## B2NP in P3m1, trigonal, uniaxially strained by +3% along [0001]
PET-OMat-S (machine-learned potential) results
lowest optical phonon at the zone centre (negative if imaginary): 253.5 cm⁻¹

## SrSnHfZrO6 in R3m, rhombohedral, -1.5% (0001) biaxial strain, out-of-plane dimension fixed
PBE results
remark: doubtful
hole mass (harmonic mean over directions): 1.201 m_e

## ZrTi4N5 in R-3m
PET-OMat-S (machine-learned potential) results
volume: 10.1 Å³/atom

## In2AlSb3 in P-3m1, trigonal
PBEsol results
lattice constant a: 4.213 Å
lattice constant c: 10.16 Å
density: 6.611 g/cm³
mean distance to the nearest neighbour: 2.925 Å

## CdH2O2 in P-3m1, trigonal, uniaxially strained by +3% along [11-20]
r²SCAN+rVV10 results
lattice constant a: 3.503 Å
lattice constant c: 4.518 Å
density: 4.960 g/cm³
mean distance to the nearest neighbour: 1.235 Å
shortest distance from O to its first shell of neighbours: 0.969 Å
longest distance from O to its first shell of neighbours: 0.969 Å
measured: unstrained CdH2O2 (C6 type (CdI2), P-3m1): a = 3.49, c = 4.69 Å; unstrained CdH2O2 (trigonal, P-3m1): density 4790 kg/m³ (288 K)

## HfTi3O8 in Cm, monoclinic, (001) plane strained biaxially by +1.2%
PBEsol results
electron effective mass: 0.69 m_e

## Sn2TiSiO8 in Cmm2, orthorhombic
PBE0 results
calculated smallest direct gap: 4.513 eV

## MgPb2TeO6 in Fm-3m, +0.75% biaxial strain in the (001) plane
r2SCAN results
electron effective mass: 0.49 m_e

## Ge2Sn3Si3 in R3m, at 1.5 GPa
GFN1-xTB (tight binding) results
volume: 25.9 Å³/atom

## In3GaAlAs5 in R3m, rhombohedral
PBEsol results
formation energy: -0.24 eV/atom

## TlCrTaO6 in Ima2, orthorhombic
PBE+U results
formation energy: -2.17 eV/atom

## CdZn5S6 in P3m1, at 1 GPa
r2SCAN results
lattice constant a: 3.837 Å
lattice constant c: 19.01 Å
density: 4.328 g/cm³
mean distance to the nearest neighbour: 2.335 Å
shortest distance from S to its first shell of neighbours: 2.311 Å
longest distance from S to its first shell of neighbours: 2.517 Å

## HfSnO4 in I41/a, tetragonal, at p = 4 GPa
r2SCAN results
calculated smallest direct gap: 3.973 eV

## L12 Pt3Ga
PBEsol results
bulk modulus: 250 GPa

## Hf3CrC2N2 in P4mm, tetragonal
MACE-MPA-0 (machine-learned potential) results
formation energy: -1.09 eV/atom

## SrTaSbO6 in F-43m
SevenNet-0+D3(BJ) (machine-learned potential) results
lowest optical phonon at the zone centre (negative if imaginary): -86.97 cm⁻¹

## YNbO4 in P2/c, monoclinic
PBE results
remark: doubtful: it includes the strain energy of another functional's geometry
formation energy: -3.09 eV/atom

## Mn2FePtNi4 in Pmm2, orthorhombic
PBEsol results
density: 10.80 g/cm³
mean distance to the nearest neighbour: 2.490 Å
lattice constant a: 3.574 Å
lattice constant b: 3.581 Å
lattice constant c: 7.156 Å
mean distance from the Fe site to its 12 nearest neighbours: 2.528 Å

## L12 FePd3, (110) plane strained biaxially by +0.8%
PBE results
density of states within about 0.2 eV of the Fermi level: 0.849 states/eV per atom
mean Fermi velocity: 3.075 10⁵ m/s
spin polarisation near the Fermi level: -46.79 %
largest spin moment on one atom: 3.312 μB
energy relative to the unstrained cell: 2.093 meV/atom
mean in-plane stress, positive in tension: 2.322 GPa
measured: unstrained FePd3 (AuCu3 type, Pm-3m): ordered moment 2.73 μB (for Fe, literature value, atomic order possibly incomplete)

## MgCuO2 in Cm, monoclinic
LDA results
magnetic moment: 0.25 μB/atom

## Fe7Co6Ni in P2/m, monoclinic
revPBE results
magnetic moment: 2.23 μB/atom

## In3GaO6 in R3, rhombohedral, (0001) plane strained biaxially by -3%
PET-OMAD-S (machine-learned potential) results
volume: 11.6 Å³/atom

## delafossite CuInO2 in R-3m
LDA results
lowest optical phonon at the zone centre (negative if imaginary): 128.9 cm⁻¹

## GaAlB2N4 in P3m1, trigonal
revPBE+D3(BJ) results
volume: 9.9 Å³/atom

## Zr4SSe7, free-standing 2D crystal, ε_biax = +1.5% in plane
PET-OMat-S (machine-learned potential) results
energy relative to the unstrained cell: 4.197 meV/atom
mean in-plane stress, positive in tension: 1.060 N/m

## CaZn3O4 in I-42m, tetragonal
r2SCAN results
lattice constant a: 4.787 Å
lattice constant c: 9.114 Å
density: 4.775 g/cm³
mean distance to the nearest neighbour: 2.010 Å
shortest distance from Zn to its first shell of neighbours: 1.974 Å
longest distance from Zn to its first shell of neighbours: 1.992 Å

## spinel ZnAl2Se4
PET-OMAD-S (machine-learned potential) results
remark: without LO-TO splitting
highest zone-center phonon: 374 cm-1

## Li2VNbO6 in R-3
PBEsol results
density: 4.299 g/cm³
mean distance to the nearest neighbour: 1.904 Å
lattice constant a: 5.093 Å
lattice constant c: 13.09 Å
mean distance from the V site to its 6 nearest neighbours: 1.866 Å

## cubic perovskite CsPbBr3, uniaxially strained by -1% along [110]
HSE06@PBE results
calculated band gap: 1.95 eV

## Hf3Zr2O10 in R-3m, rhombohedral, (10-10) plane strained biaxially by +4.5%
PBEsol results
calculated band gap: 3.14 eV

## InGa4As2Sb3 in R3m, rhombohedral, +3% (0001) biaxial strain, out-of-plane dimension fixed
PBEsol results
density of states within about 0.2 eV of the Fermi level: 0.039 states/eV per atom
energy relative to the unstrained cell: 18.57 meV/atom
mean in-plane stress, positive in tension: 3.489 GPa

## NaAg2 in Fd-3m, cubic, at p = 2.5 GPa
PBEsol results
Poisson's ratio (Hill average): 0.304
longitudinal speed of sound in a polycrystal: 4.097 km/s
transverse speed of sound in a polycrystal: 2.174 km/s
elastic Debye temperature: 269.4 K
measured: NaAg2 (Fd-3m) at ambient pressure: Debye temperature 233 K (polycrystal, calorimetric, low-temperature heat capacity)